Compound  Space group  System  Method  Mean atomic volume [Å³ per atom]  measured
LiTi4Ru6SnSb3  R3m  no spin  r2SCAN+rVV10  15.9  -
intermetallic CoGa  R-3  -  r2SCAN  12.2  CoGa (Pm-3m): volume = 11.92 Å³/atom (diffraction)
OsB2  P63/mmc  -  r2SCAN  9.0  OsB2 (Pmmn): volume = 9.18 Å³/atom (diffraction)
SnNb2O6  Pbcn  -  r2SCAN  13.2  SnNb2O6 (C2/c): volume = 12.87 Å³/atom (diffraction)